DFT results

Compound & Space group & Case & Theory & Remark & Result & experiment \\
\hline
H2Zn4AsPO10 & P1 & - & PBE+D3(BJ) & doubtful: it includes the strain energy of another functional's geometry & ΔEf -1.55 eV/atom & - \\
YbTe & - & (001) film, about 12 Å thick, with Pb for the outermost Yb & DFT (r2SCAN) & 4f levels left out & valence band maximum below the vacuum level 4.27 eV & - \\
CoCu & C2/m & (100) surface, 4.0 Å film & DFT (r2SCAN) & - & electronic density of states near the Fermi level (within about 0.2 eV) 0.783 states/eV per atom; electron spin polarization in an energy window around EF -62.27 %; highest spin magnetic moment among all atomic sites 1.849 Bohr magnetons & - \\
Pb2SnSSe2 & P3m1 & (11-20) surface, 8.6 Å film & hybrid DFT (HSE06) & - & calculated energy gap 1.54 eV & - \\
In3AlN4 & P3m1 & substitutional carbon impurity at the nitrogen site (C_N) (site 3 of 4), 6.25% C & DFT (PBEsol) & - & calculated ε(lowest unoccupied) − ε(highest occupied) 0.000 eV & - \\
AlGa3B2P6 & Pm & - & DFT (PBE) & - & mass density 3.506 g/cc; average nearest-neighbor distance 2.159 Å; a-axis lattice constant 6.422 Å; unit-cell parameter b 3.637 Å; c-axis length 8.997 Å; conventional-cell β 91.29 ° & - \\
SnGeS2 & P21/m & 2D slab, 2 layers & rev-vdW-DF2 & - & electron affinity χ 4.07 eV & - \\
Nb5CN4 & I4/m & (001) surface, 6.6 Å film & DFT (r2SCAN) & - & electronic density of states near the Fermi level (within about 0.2 eV) 0.578 states/eV per atom & - \\
CaInAs & R3m & - & PET-OMAD-S (machine-learned potential) & - & largest normal-mode wavenumber at the simulation cell's Brillouin-zone center 217.7 cm⁻¹ & - \\
ZrPtSi & F-43m & (110) surface, 4.3 Å film & DFT (PBEsol) & - & electron work function 3.69 eV & - \\
ZnGa2O4 spinel & - & - & TPSS & doubtful: it includes the strain energy of another functional's geometry & ΔEf -1.85 eV/atom & - \\
In3Ga3Sb5As & Cm & - & DFT (PBEsol) & - & atomic volume 30.5 Å^3/atom & - \\
TaMoN2 & P-6 & - & DFT (r2SCAN) & - & calculated energy gap 0.00 eV & - \\
ZrO2 & Pca21 & (100) surface, 10.5 Å film & PET-MAD-S 1.6 (machine-learned potential) & doubtful: a label or description may not fit the structure that was computed & surface formation energy 1.47 J/m² & ZrO2 (monoclinic, P21/c): mean surface energy = 3.4 J/m² (surface enthalpy, anhydrous surface, averaged over facets, calorimetry on nanoparticles) \\
Pb3Sn2Se2S3 & C2/m & - & DFT (r2SCAN) & doubtful: the gap is so narrow that the bands may be inverted & orientationally averaged effective hole mass (harmonic average) 0.087 m₀ & - \\
zinc-blende CdSe & F-43m & - & DFT (PBE) & - & atomic volume 30.0 Å^3/atom & CdSe (P63mc): volume = 28.05 Å³/atom (diffraction) \\
NbWGe2Si2 & C2/m & (100) surface, 12.2 Å film & PET-MAD-S 1.6 (machine-learned potential) & - & surface formation energy 1.58 J/m² & - \\
InGa2AsSb2 & I-4m2 & Hf substituting for In, 1 in 5 & DFT (PBE) & doubtful: it includes the strain energy of another functional's geometry & substitution energy E_sub 0.61 eV & - \\
RbSbF6 & R-3 & - & HSEsol & - & calculated energy gap 7.58 eV & - \\
TaNbO5 & Pmc21 & - & revPBE & - & calculated energy gap 2.73 eV & - \\
PtNiSi & P3m1 & neutral Ni vacancy (13-fold site), 24-atom cell, from the pure elements & SevenNet-0 (machine-learned potential) & - & formation enthalpy 1.04 eV & - \\
TaVO5 & Pmc21 & - & DFT (PBE) & - & direction-averaged optical dielectric constant 5.283; n_avg (long-wavelength limit, mean over directions) 2.299 & - \\
TiSnSe4 & - & sheet & DFT (LDA) & - & electronic density of states near the Fermi level (within about 0.4 eV) 0.310 states/eV per atom & - \\
MgSn2O3 & P21/m & neutral oxygen vacancy (V_O) (next to 4 Sn), 24-atom cell, from the pure elements & SevenNet-l3i5+D3(BJ) (machine-learned potential) & - & formation enthalpy 3.53 eV & - \\